Computed values

According to PBE, the (100) surface of GaAl4As5 (space group I-4) (9.0 Å film) has a CBM depth below vacuum of 4.23 eV.
In experiments on CdTe (F-43m), the electron affinity is 4.28 eV. According to HSE06@PBE, the (10-10) facet of wurtzite cadmium telluride (space group P6_3mc, hexagonal) (slab thickness = 8.1 Å) has a CBM depth below vacuum of 3.76 eV.